First-principles data

According to HSE06, ordered Ga$_{0.5}$Al$_{0.5}$N in #156 (same cell size and shape as InAlN$_2$) has a computed lowest direct band-gap energy E$_{dir}$ of 2.833 eV.
According to optB86b-vdW, pyrite-type PdSe$_2$ (biaxially strained by +0.75% in the (110) plane) has a near-Fermi-level density of states (DOS, window half-width ≈ 0.4 eV) of 0.584 states/eV per atom.
At the PBE level, Ni$_2$PtCo in #12 shows an E$_f$ of -0.04 eV/atom.
According to PBE+D3(BJ), SnMgO$_2$ in #74 (uniaxial [010] strain of -3.6%, laterally clamped) has an electron effective mass m* of 0.41 mₑ.
At the r2SCAN level, CaLa2TiO6 in P21/c (+1.5% uniaxial strain along [010]) shows a computed lowest direct band-gap energy E$_{dir}$ of 3.748 eV.
According to HSE06, AlFe$_2$Mn in #139 (biaxially strained by -1% in the (100) plane) has a computed energy band gap of 0.28 eV.
According to MACE-MPA-0 (machine-learned potential), IrNbGe in #62 (+1.5% equibiaxial strain in (001), other strain components zero) has a strain energy per atom of 10.03 meV per atom and a mean in-plane stress σ$_∥$ (positive = tensile) of 6.471 GPa.
According to r2SCAN, NbSiBi in P4/nmm has a computed energy band gap of 0.00 eV.
According to PET-OMat-S (machine-learned potential), ordered In$_{0.5}$Al$_{0.5}$N in #8 ([010] axis strained uniaxially by -2.25%) has a mean atomic volume of 13.0 A^3/atom.
At the PBEsol level, ordered HgS$_{0.5}$Se$_{0.5}$ in #8 shows a largest normal-mode wavenumber at the simulation cell's Brillouin-zone center of 259.1 cm-1.
According to PBEsol, Pt3NiSi4 in Pm (+1% biaxial strain in the (001) plane) has a longest Ni bond length in the first coordination shell of 2.838 Å and a strain perpendicular to the (001) plane of -0.985 %.
At the LAK level, Ti$_3$SiO$_8$ in #10 (biaxially strained by -1.2% in the (001) plane) shows a hole effective mass (harmonic mean over directions) of 2.213 mₑ.
According to PBE, CoRu$_4$ in #166 (biaxially strained by -1.2% in the (0001) plane) has a unit-cell parameter a of 2.642 Å, a unit-cell edge length c of 32.54 Å, a mass density of 11.73 g/cc, a mean NN distance of 2.616 Å, a shortest Ru–neighbor distance in the first coordination shell of 2.598 Å and a longest Ru bond length in the first coordination shell of 2.691 Å.
As measured, Si3N4 (P63/m) has a volume of 10.39 Å³/atom (150 K, diffraction). At the MACE-MPA-0 (machine-learned potential) level, beta-Si$_3$N$_4$ (P63/m before relaxation) shows a mean atomic volume of 10.6 A^3/atom.
At the LDA level, ordered Ta$_{0.25}$Nb$_{0.75}$N in #6 ([010] axis strained uniaxially by +0.5%) shows a computed energy band gap of 0.00 eV.
At the rev-vdW-DF2 level, hcp Sn in #194 (remark: doubtful) shows an energy difference ΔE with respect to the Pm$\bar{3}$m phase of 7.34 meV per atom.
According to PET-OMat-S (machine-learned potential), Ge$_2$Si$_3$C$_3$Sn$_2$ in #160 (biaxially strained by -2% in the (0001) plane) has a mean atomic volume of 16.6 A^3/atom.
At the rVV10 level, ordered Hf$_{0.5}$Zr$_{0.5}$SeTe in #10 ([001] axis strained uniaxially by -2.4%) shows a mean atomic volume of 28.5 A^3/atom.
At the PBEsol level, Al$_4$AgAu in #66 shows an E$_f$ of -0.13 eV/atom.
At the PBEsol level, TaZrC$_2$ in #166 shows a near-Fermi-level density of states (DOS, window half-width ≈ 0.2 eV) of 0.281 states/eV per atom and a ⟨v$_F$⟩ of 7.288 10⁵ m/s.
In the lab, GaBO3 (R-3c) shows a = 4.571, c = 14.192 Å (single crystal, 293 K, single-crystal X-ray diffraction). According to r2SCAN, calcite-type GaBO3 in R-3c has a unit-cell parameter a of 4.582 Å, a unit-cell edge length c of 14.21 Å, a mass density of 4.955 g/cc and a mean NN distance of 1.502 Å.
At the PBEsol level, ordered MgSn$_{0.5}$Ge$_{0.5}$O$_3$ in #146 shows an E$_f$ of -2.15 eV/atom.
According to PBE, Fe$_{12}$Tb$_2$P$_7$ in #174 has a mean atomic volume of 12.1 A^3/atom.
According to vdW-DF-C09, TiZrHfN$_3$ in #44 has an E$_f$ of -2.24 eV/atom.